Within PBE, GeSc2Se2Te2(010) surface (Imm2) (5.7 Å slab) is found to have an EA of 4.18 eV. Experimentally, InSe (layered, R3m) has an electron affinity of 4.45 eV (few layers). A two-dimensional structure of indium(II) selenide (R3m) (2L) was studied in rSCAN, where its EA equals 4.50 eV.